Computed values

Formula & Space group & Case & Theory & Remark & Result & experiment \\
\hline
LiYB4H16 & P-42m & neutral H vacancy (site 2 of 3), 44-atom cell & rMS-RPBEl & - & net spin magnetisation per cell 1 μ_B; largest local spin magnetic moment μ$_{spin}$ 0.299 μ_B & - \\
cubic MgO$_{2}$ & - & $\mathrm{Cd_{Mg}}$, substituted fraction x = 1/16 & LDA & doubtful: it includes the strain energy of another functional's geometry & substitution energy 3.9 eV & - \\
Lu$_{2}$Ge$_{2}$O$_{7}$ & #12 & - & AM05 & - & atomic volume 14 Å³/atom & Lu2Ge2O7 (P41212): volume = 12.43 Å³/atom (diffraction) \\
Ga$_{2}$Al$_{2}$PSbAs$_{2}$ & #6 & - & HSE06 & - & heat of formation -0.5 eV per atom & - \\
Pt$_{2}$Ni$_{3}$ & #139 & (1 1 0)-oriented surface, d$_{slab}$ = 5.7 Å & HSE06 & doubtful: the cells may be in different spin or electronic states, so their differences needn't come from the stated change & D(E) averaged from about 0.2 eV below to about 0.2 eV above E$_{F}$ 0.302 states/eV per atom; electron spin polarization in an energy window around E$_{F}$ -27.58 %; largest local spin magnetic moment μ$_{spin}$ 1.320 μ_B & - \\
Hf$_{2}$ZrS$_{4}$Te$_{2}$ & #164 & neutral $\mathrm{Te_{S}}$ (next to 3 Hf), 36-atom cell, chemical potentials of the pure elements & r2SCAN+D3(BJ) & - & E$_{f}$ 1.5 eV & - \\
trigonal K$_{2}$SiH$_{6}$ & - & neutral $\mathrm{Va_{H}}$, calculated in a cell of 54 atoms & HSE06 & - & calculated largest energy gap near the Fermi level 1.945 eV; calculated E$_{LUMO}$ − E$_{HOMO}$ 0.611 eV; net spin magnetisation per cell 1 μ_B; largest local spin magnetic moment μ$_{spin}$ 0.039 μ_B & - \\
La$_{6}$AlSb$_{2}$ & #189 & (10-10)-oriented surface, d$_{slab}$ = 22.0 Å & r²SCAN & - & E$_{vac}$ − E$_{F}$ 2.8 eV & - \\